* monoclinic PtAuF4 in C2/m: DFT (PBEsol) (remark: without LO-TO splitting) highest Γ-point phonon frequency 548 1/cm
* trigonal SrGaSiH in P3m1, -2.4% biaxial strain in the (10-10) plane: r2SCAN meta-GGA (remark: without LO-TO splitting) highest Γ-point phonon frequency 1201 1/cm
* hexagonal NaH (sodium hydride) in P6_3/mmc: DFT (PBEsol) (remark: without LO-TO splitting) highest Γ-point phonon frequency 807 1/cm; vs lab value: NaH (Fm-3m): highest zone-centre phonon 500.3 cm⁻¹ (powder, zone-centre TO phonon)
* monoclinic SnGeSi3 in C2/m: GFN1-xTB (tight binding) (remark: without LO-TO splitting) highest Γ-point phonon frequency 446 1/cm
* LiTiRhPb in F-43m: DFT (PBEsol) (remark: without LO-TO splitting) highest Γ-point phonon frequency 386 1/cm
* rhombohedral Co2AgCu2 in R-3m: EAM (force field) (remark: without LO-TO splitting) highest Γ-point phonon frequency 264 1/cm
* orthorhombic Sc4TiSe3 in Cmmm: DFT (PBEsol) (remark: not the ground state; without LO-TO splitting) highest Γ-point phonon frequency 273 1/cm
* Pb4SnSTe4 in I4mm: PET-OMat-S (machine-learned potential) (remark: without LO-TO splitting) highest Γ-point phonon frequency 195 1/cm
* cubic MgMo5Te8 in F-43m: vdW-DF3-opt1 (remark: without LO-TO splitting) highest Γ-point phonon frequency 322 1/cm
* tetragonal CBrN in P4/nmm, at 1.5 GPa: rVV10 (remark: without LO-TO splitting) highest Γ-point phonon frequency 2193 1/cm; vs lab value: CBrN (Pmmn) at ambient pressure: highest zone-centre phonon 2190 cm⁻¹ (polycrystal, 78 K, Raman)
* tetragonal CSe2 (carbon diselenide) in P4_2/mnm, at 2 GPa: DFT-LDA (remark: without LO-TO splitting) highest Γ-point phonon frequency 1252 1/cm
* KGaTe2 in Cccm: DFT (PBEsol) (remark: without LO-TO splitting) highest Γ-point phonon frequency 233 1/cm
* orthorhombic BaSrTi2O6 (BST50) in Pmm2: DFT (PBEsol) (remark: without LO-TO splitting) highest Γ-point phonon frequency 768 1/cm
* tetragonal LaRuSn in P4/nmm: PET-MAD-S 1.6 (machine-learned potential) (remark: without LO-TO splitting) highest Γ-point phonon frequency 197 1/cm
* monoclinic NaBiHf2O6 in C2/m: DFT (PBEsol) (remark: without LO-TO splitting) highest Γ-point phonon frequency 759 1/cm
* Li2Al2SiS6 in Cc: SevenNet-0 (machine-learned potential) (remark: without LO-TO splitting) highest Γ-point phonon frequency 511 1/cm
* Ge6Si3C in I-4m2: PET-OMat-S (machine-learned potential) (remark: without LO-TO splitting) highest Γ-point phonon frequency 488 1/cm
* monoclinic LaRuSnSi in P2_1/m: MACE-MPA-0 (machine-learned potential) (remark: without LO-TO splitting) highest Γ-point phonon frequency 367 1/cm
* triclinic C18H12AgS12 in P-1: rVV10 (remark: without LO-TO splitting) highest Γ-point phonon frequency 3016 1/cm
* hexagonal YZnPb in P6_3/mmc: DFT (PBEsol) (remark: without LO-TO splitting) highest Γ-point phonon frequency 194 1/cm
* monoclinic C6H8N2O2 in P2_1/c: r²SCAN+D3(BJ) (remark: without LO-TO splitting) highest Γ-point phonon frequency 3191 1/cm
* NiAuSn8 in C222: DFT (PBEsol) (remark: without LO-TO splitting) highest Γ-point phonon frequency 175 1/cm
* hexagonal ErAgIn in P-62m: MACE-MPA-0 (machine-learned potential) (remark: without LO-TO splitting) highest Γ-point phonon frequency 145 1/cm
* tetragonal Nb7Pt in I4/mmm: MACE-MPA-0 (machine-learned potential) (remark: without LO-TO splitting) highest Γ-point phonon frequency 217 1/cm
* NaAg3TiTe4 in P-43m: SevenNet-l3i5 (machine-learned potential) (remark: without LO-TO splitting) highest Γ-point phonon frequency 243 1/cm
* tetragonal RuAl2B2 in P4/mbm: HSE06 hybrid DFT (remark: without LO-TO splitting) highest Γ-point phonon frequency 901 1/cm
* monoclinic Rb3KHg2Pb2 in Pm: r2SCAN meta-GGA (remark: without LO-TO splitting) highest Γ-point phonon frequency 135 1/cm
* rhombohedral InAlS3 in R3c, +2% biaxial strain in the (0001) plane: DFT (PBEsol) (remark: without LO-TO splitting) highest Γ-point phonon frequency 350 1/cm
* NaTiSe4 in P21/c: DFT (PBEsol) (remark: without LO-TO splitting) highest Γ-point phonon frequency 334 1/cm
* orthorhombic AgHg2InS4 in Pmn2_1: MACE-MPA-0+D3(BJ) (machine-learned potential) (remark: without LO-TO splitting) highest Γ-point phonon frequency 301 1/cm
* cubic CrSn12 in Im-3: DFT (PBEsol) (remark: without LO-TO splitting) highest Γ-point phonon frequency 115 1/cm
* triclinic C26H26Br2N2Te3 in P-1: r²SCAN+D3(BJ) (remark: without LO-TO splitting) highest Γ-point phonon frequency 3183 1/cm